1. TaSi3C4 (P3m1): GFN1-xTB (tight binding) volume 12 Å³ per atom
2. SnZnO2 (P-4m2): GGA-PBE formation energy -1.1 eV per atom
3. ordered HgS0.8Se0.2 (R3m): Stillinger-Weber (force field) bulk modulus 65 GPa
4. ordered Sn0.2Si0.8C (P3m1), +1% equibiaxial strain in (11-20): GFN1-xTB (tight binding) energy relative to the unstrained cell 3.146 meV/atom, mean in-plane stress, positive in tension 4.275 GPa
5. CoNiCu (Cm): GGA-PBEsol density of states within about 0.2 eV of the Fermi level 1.095 states/eV per atom, spin polarisation near the Fermi level -68.79 %, largest spin moment on one atom 1.614 μB
6. Pb6SnS7 (R-3m), at 3 GPa: GGA-PBE (remark: doubtful: the gap is so narrow that the bands may be crossed or inverted) calculated smallest direct gap 0.136 eV
7. RbLaSn2O6 (P4/mmm): RPBE calculated band gap 0.5 eV
8. Cd3ZnTe2Se2 (Cmm2), uniaxial strain ε = +1.5% along [010]: PET-OMAD-S (machine-learned potential) volume 30 Å³ per atom
9. RuNiAl2 (P4/mmm): GGA-PBEsol lowest optical phonon at the zone centre (negative if imaginary) 166.7 cm⁻¹
10. WTi3S3Se5 (Pm), +0.75% equibiaxial strain in (001): PBE+D3(BJ) longest distance from S to its first shell of neighbours 2.463 Å, strain normal to the (001) plane -0.429 %
11. CaTiO3 (Imma): rSCAN mean electron effective mass 0.78 electron masses
12. WSiC2 (P3m1): revPBE density of states within about 0.2 eV of the Fermi level 0.339 states/eV per atom
13. K2Be2AsBi (P-6m2): GGA-PBE formation energy -0.2 eV per atom
14. Fe3Co2Mn (P4/mmm), -3% equibiaxial strain in (001): GGA-PBE density of states within about 0.2 eV of the Fermi level 0.965 states/eV per atom, spin polarisation near the Fermi level -5.71 %, largest spin moment on one atom 2.706 μB, mean in-plane stress, positive in tension -6.093 GPa
15. TiNiGe (Pnma), -1.2% equibiaxial strain in (010): GGA-PBEsol lattice constant a 6.105 Å, lattice constant b 3.755 Å, lattice constant c 6.990 Å, density 7.428 g/cm³, mean distance to the nearest neighbour 2.421 Å, shortest distance from Ni to its first shell of neighbours 2.339 Å [lab value: TiNiGe (Pnma): a = 6.244, b = 3.747, c = 7.147 Å (powder, experimental cell quoted from ICSD 53862, on the paper's own axes); unstrained TiNiGe (NiTiSi type, Pnma): density = 7.11 g/cm³ (293 K, X-ray density, X-ray diffraction)]
16. θ-CuGa2 (P4/mmm), uniaxial strain ε = +1% along [110]: LDA volume 15 Å³ per atom [lab value: unstrained CuGa2 (P4/mmm): volume = 15.59 Å³/atom (diffraction)]
17. Sb3As (R-3m), +1.5% biaxial strain in the (0001) plane: PET-OMAD-S (machine-learned potential) lowest optical phonon at the zone centre (negative if imaginary) 54.22 cm⁻¹
18. LiOH (P4/nmm): PBE+D3(BJ) volume 8 Å³ per atom [lab value: volume = 9.08 Å³/atom (diffraction)]
19. Co (Fm-3m): GGA-PBEsol density of states within about 0.2 eV of the Fermi level 1.145 states/eV per atom, mean Fermi velocity 3.726 10⁵ m/s, spin polarisation near the Fermi level -73.67 %, shear modulus (Hill average) 118.0 GPa, Young's modulus (Hill average) 305.5 GPa, elastic constant C11 341.1 GPa [lab value: Young's modulus = 199.7 GPa (β (fcc), 298 K), C11 = 225 GPa (298 K); Co (ε, hexagonal, P63/mmc): shear modulus = 76 GPa]
20. VNbS4 (Cmmm): PET-OMat-S (machine-learned potential) volume 19 Å³ per atom
21. clinoenstatite (MgSiO3) (P21/c), +1.6% biaxial strain in the (010) plane: rigid-ion Morse (force field) volume 11 Å³ per atom [lab value: unstrained MgSiO3 (P21/c): volume = 10.41 Å³/atom (diffraction)]
22. ordered In0.5Ga0.5N (P3m1): GFN1-xTB (tight binding) bulk modulus 86 GPa
23. R-phase BiFeO3, uniaxial strain ε = -0.5% along [11-20]: MACE-MPA-0 (machine-learned potential) (remark: not the ground state) energy relative to the unstrained cell 0.131 meV/atom, uniaxial stress, positive in tension -0.637 GPa
24. ordered Zr0.5Ti0.5N (Cmmm), +1% biaxial strain parallel to (010), zero out-of-plane strain: GGA-PBEsol density of states within about 0.4 eV of the Fermi level 0.391 states/eV per atom, energy relative to the unstrained cell 4.099 meV/atom, mean in-plane stress, positive in tension 6.218 GPa
25. ordered CdS0.5Se0.5 (Cm), shear strain of +1.5% between the [100] and [010] directions: r²SCAN calculated band gap 1.2 eV
26. CdMgBr2I2 (Pmm2): PBE+D3(BJ) density 4.257 g/cm³, mean distance to the nearest neighbour 2.649 Å, lattice constant a 4.222 Å, lattice constant b 4.232 Å, lattice constant c 12.01 Å, mean distance from the Mg site to its 4 nearest neighbours 2.633 Å
27. body-centered cubic Mo, at 3 GPa: PW91+SOC calculated band gap 0.0 eV [lab value: Mo (Im-3m) at ambient pressure: band gap = 0 eV (a metal, no gap)]
28. NaO (Immm), -3.6% biaxial strain parallel to (010), zero out-of-plane strain: GGA-PBE static dielectric constant 5
29. B1 AlN: PET-OMat-S (machine-learned potential) volume 8 Å³ per atom [lab value: AlN (P63mc): volume = 10.43 Å³/atom (diffraction)]
30. Mn6Mg2CN (P4/mmm): PET-OMat-S (machine-learned potential) elastic constant C44 59.90 GPa, Poisson's ratio (Hill average) 0.242, longitudinal speed of sound in a polycrystal 5.563 km/s, transverse speed of sound in a polycrystal 3.246 km/s, elastic Debye temperature 472.4 K
31. Ba2ZrSnO6 (Fm-3m), at 6 GPa: r²SCAN lattice constant a 8.243 Å, density 6.886 g/cm³, mean distance to the nearest neighbour 2.224 Å, mean distance from the Zr site to its 6 nearest neighbours 2.072 Å
32. ordered InP0.625As0.375 (Pm), uniaxial strain ε = +1.6% along [100]: PET-OMAD-S (machine-learned potential) volume 27 Å³ per atom